ScSbSe [P4/nmm], +4.5% [001] uniaxial strain by DFT-r2SCAN -> a 3.834 Å, unit-cell edge length c 10.29 Å, mass per unit volume 5.394 g/cm³, average nearest-neighbour interatomic distance 2.802 Å, minimum distance from Sb to its nearest neighbors 2.981 Å, longest Sb–neighbour distance in the first coordination sphere 3.179 Å
potassium hexafluoroarsenate(V) (KAsF6) [R-3] by DFT-r2SCAN -> a 7.310 Å, unit-cell edge length c 7.170 Å, mass per unit volume 3.423 g/cm³, average nearest-neighbour interatomic distance 1.881 Å, minimum distance from F to its nearest neighbors 1.741 Å, longest F–neighbour distance in the first coordination sphere 1.741 Å; vs lab value: a = 7.348, c = 7.274 Å (291 K, diffraction)
bromine(I) chloride (BrCl) [Cmcm] by rVV10 -> a 6.482 Å, length of lattice vector b 4.444 Å, unit-cell edge length c 7.906 Å, mass per unit volume 3.364 g/cm³, average nearest-neighbour interatomic distance 2.446 Å, mean Cl–neighbor distance (2 nearest neighbors) 2.446 Å
PdAg2F6 [P-31m] by DFT-r2SCAN -> a 5.489 Å, unit-cell edge length c 4.889 Å, mass per unit volume 5.678 g/cm³, average nearest-neighbour interatomic distance 2.043 Å
AcSCl [F-43m], -1% biaxial strain in the (111) plane by DFT-r2SCAN -> a 7.041 Å, mass per unit volume 5.607 g/cm³, average nearest-neighbour interatomic distance 3.039 Å, minimum distance from Cl to its nearest neighbors 3.042 Å, longest Cl–neighbour distance in the first coordination sphere 3.068 Å, ε_zz (z normal to the (111) plane) 1.189 %
MgZrIrAl [F-43m] by DFT-HSE06 -> a 6.404 Å, mass per unit volume 8.467 g/cm³, average nearest-neighbour interatomic distance 2.773 Å, mean Zr–neighbor distance (8 nearest neighbors) 2.773 Å
NaPdPS4 [I4/mcm] by DFT-r2SCAN -> a 7.350 Å, unit-cell edge length c 12.36 Å, mass per unit volume 2.871 g/cm³, average nearest-neighbour interatomic distance 2.245 Å, mean Pd–neighbor distance (4 nearest neighbors) 2.341 Å; vs lab value: a = 7.307, c = 12.231 Å (X-ray diffraction)
Sr4As2ClBr [P2/m], -1% biaxial strain in the (100) plane by DFT-r2SCAN -> a 7.767 Å, length of lattice vector b 4.488 Å, unit-cell edge length c 7.774 Å, mass per unit volume 4.002 g/cm³, average nearest-neighbour interatomic distance 3.106 Å, minimum distance from Cl to its nearest neighbors 3.303 Å
GeGa2O4 [Ama2], +2% (010) biaxial strain by DFT-r2SCAN -> a 8.450 Å, length of lattice vector b 9.625 Å, unit-cell edge length c 5.179 Å, mass per unit volume 4.353 g/cm³, average nearest-neighbour interatomic distance 1.842 Å, minimum distance from Ga to its nearest neighbors 1.781 Å
Be2ZnSe3 [Cc], +3.6% (001) biaxial strain by DFT-r2SCAN -> a 6.751 Å, length of lattice vector b 11.73 Å, unit-cell edge length c 6.439 Å, mass per unit volume 4.443 g/cm³, average nearest-neighbour interatomic distance 2.286 Å, minimum distance from Be to its nearest neighbors 2.248 Å
LiLuC2O6 [R-3], +2.4% [0001] uniaxial strain by DFT-r2SCAN -> a 4.782 Å, unit-cell edge length c 15.99 Å, mass per unit volume 4.751 g/cm³, average nearest-neighbour interatomic distance 1.471 Å, minimum distance from Li to its nearest neighbors 2.195 Å, longest Li–neighbour distance in the first coordination sphere 2.195 Å
Y2RhPd [Fm-3m] by DFT-r2SCAN -> a 6.915 Å, mass per unit volume 7.776 g/cm³, average nearest-neighbour interatomic distance 2.994 Å
ScPdAg [Cmcm] by DFT-r2SCAN -> a 3.502 Å, length of lattice vector b 13.87 Å, unit-cell edge length c 4.326 Å, mass per unit volume 8.197 g/cm³, average nearest-neighbour interatomic distance 2.794 Å, minimum distance from Ag to its nearest neighbors 2.797 Å
Mg5SSe4 [I4/mmm] by DFT-PBEsol -> a 3.821 Å, unit-cell edge length c 26.97 Å, mass per unit volume 3.961 g/cm³, average nearest-neighbour interatomic distance 2.655 Å
TiNi4 [I4/m] by DFT-r2SCAN -> a 5.639 Å, unit-cell edge length c 3.550 Å, mass per unit volume 8.315 g/cm³, average nearest-neighbour interatomic distance 2.453 Å, mean Ni–neighbor distance (12 nearest neighbors) 2.515 Å
AlB3P4 [Cm], +1.6% (010) biaxial strain by DFT-r2SCAN -> a 11.40 Å, length of lattice vector b 3.330 Å, unit-cell edge length c 6.015 Å, mass per unit volume 2.702 g/cm³, average nearest-neighbour interatomic distance 2.033 Å, minimum distance from P to its nearest neighbors 1.960 Å
Y2AgAuTe [P-6m2], P = 6 GPa by DFT-PBEsol -> a 4.466 Å, unit-cell edge length c 6.896 Å, mass per unit volume 8.506 g/cm³, average nearest-neighbour interatomic distance 2.885 Å, minimum distance from Te to its nearest neighbors 3.140 Å, longest Te–neighbour distance in the first coordination sphere 3.448 Å
kesterite Cu2ZnSnSe4 [I-4] by DFT-r2SCAN -> a 5.699 Å, unit-cell edge length c 11.38 Å, mass per unit volume 5.634 g/cm³, average nearest-neighbour interatomic distance 2.440 Å, minimum distance from Sn to its nearest neighbors 2.584 Å, longest Sn–neighbour distance in the first coordination sphere 2.584 Å; vs lab value: a = 5.696, c = 11.385 Å (powder, XRD), density = 5.67 g/cm³
Mo2W2Se7S [Cm], -1.5% [001] uniaxial strain by r²SCAN+D3(BJ) -> a 26.61 Å, length of lattice vector b 3.294 Å, unit-cell edge length c 5.599 Å, mass per unit volume 7.921 g/cm³, average nearest-neighbour interatomic distance 2.485 Å, minimum distance from W to its nearest neighbors 2.513 Å
Na2MgHgF6 [R3], +1% [1-100] uniaxial strain by DFT-r2SCAN -> a 5.655 Å, unit-cell edge length c 14.48 Å, mass per unit volume 4.817 g/cm³, average nearest-neighbour interatomic distance 2.073 Å, minimum distance from Na to its nearest neighbors 2.221 Å, longest Na–neighbour distance in the first coordination sphere 2.385 Å
bismuth triselenide (Bi2Se3) [P21/m], -1.5% (100) biaxial strain by DFT-r2SCAN -> a 7.494 Å, length of lattice vector b 4.100 Å, unit-cell edge length c 10.23 Å, mass per unit volume 6.923 g/cm³, average nearest-neighbour interatomic distance 2.845 Å, minimum distance from Bi to its nearest neighbors 2.841 Å; vs lab value: unstrained Bi2Se3 (R-3m): density = 7.51 g/cm³ (298 K)
Cs3TeO3F3 [R3] by DFT-r2SCAN -> a 6.742 Å, mass per unit volume 4.847 g/cm³, average nearest-neighbour interatomic distance 2.268 Å
In2GaAlSb3As [P1], -2% biaxial strain in the (001) plane by DFT-r2SCAN -> a 6.119 Å, length of lattice vector b 6.121 Å, unit-cell edge length c 7.647 Å, mass per unit volume 5.375 g/cm³, average nearest-neighbour interatomic distance 2.580 Å, minimum distance from Al to its nearest neighbors 2.467 Å
PbSn3Te4 [Cmmm] by DFT-r2SCAN -> a 9.080 Å, length of lattice vector b 12.83 Å, unit-cell edge length c 4.533 Å, mass per unit volume 6.752 g/cm³, average nearest-neighbour interatomic distance 3.191 Å
potassium tantalum oxide (KTaO3) [Pm-3m], initial space group: Pm-3m by DFT-r2SCAN -> a 3.990 Å, mass per unit volume 7.006 g/cm³, average nearest-neighbour interatomic distance 2.160 Å, shortest interatomic distance involving Ta 1.995 Å; vs lab value: a = 3.989 Å (perovskite), density = 7.013 g/cm³ (perovskite type, X-ray cell volume)
Mg3HgSe4 [P-43m] by DFT-r2SCAN -> a 5.999 Å, mass per unit volume 4.534 g/cm³, average nearest-neighbour interatomic distance 2.585 Å, minimum distance from Se to its nearest neighbors 2.571 Å, longest Se–neighbour distance in the first coordination sphere 2.682 Å
Ta2Nb2AsN3 [Pmm2], +1.6% (001) biaxial strain by DFT-r2SCAN -> a 3.032 Å, length of lattice vector b 3.080 Å, unit-cell edge length c 10.86 Å, mass per unit volume 10.88 g/cm³, average nearest-neighbour interatomic distance 2.318 Å, minimum distance from N to its nearest neighbors 2.278 Å
CsLi2Sb [Pmmn] by DFT-r2SCAN -> a 4.816 Å, length of lattice vector b 7.548 Å, unit-cell edge length c 7.052 Å, mass per unit volume 3.479 g/cm³, average nearest-neighbour interatomic distance 3.014 Å, mean Sb–neighbor distance (6 nearest neighbors) 2.812 Å
Co2Pt8ZnCd [I4/mmm], P = 5 GPa by DFT-r2SCAN -> a 3.883 Å, unit-cell edge length c 22.94 Å, mass per unit volume 17.82 g/cm³, average nearest-neighbour interatomic distance 2.677 Å, minimum distance from Zn to its nearest neighbors 2.746 Å, longest Zn–neighbour distance in the first coordination sphere 2.752 Å
ZrZnAl2 [P4/mmm], P = 1.5 GPa by DFT-r2SCAN -> a 4.060 Å, unit-cell edge length c 4.002 Å, mass per unit volume 5.301 g/cm³, average nearest-neighbour interatomic distance 2.850 Å, mean bond length between the Al site and its 12 nearest neighbours 2.857 Å
Zn2SiGeSe6 [R3], +1.5% [0001] uniaxial strain by r²SCAN+D3(BJ) -> a 6.359 Å, unit-cell edge length c 18.96 Å, mass per unit volume 5.291 g/cm³, average nearest-neighbour interatomic distance 2.397 Å, minimum distance from Si to its nearest neighbors 2.470 Å, longest Si–neighbour distance in the first coordination sphere 2.477 Å
germanous oxide (GeO) [Imm2], P = 4 GPa by r²SCAN+rVV10 -> a 2.940 Å, length of lattice vector b 11.81 Å, unit-cell edge length c 3.733 Å, mass per unit volume 4.543 g/cm³, average nearest-neighbour interatomic distance 1.931 Å, minimum distance from O to its nearest neighbors 1.931 Å